C6H5Cl2N (P21/c): calculated and measured properties

Volume
- measured: 11.76 Å³/atom (120 K, diffraction)
- measured: 12.62 Å³/atom (293 K, diffraction)
- calculated, r2SCAN+rVV10: 11.27 Å³/atom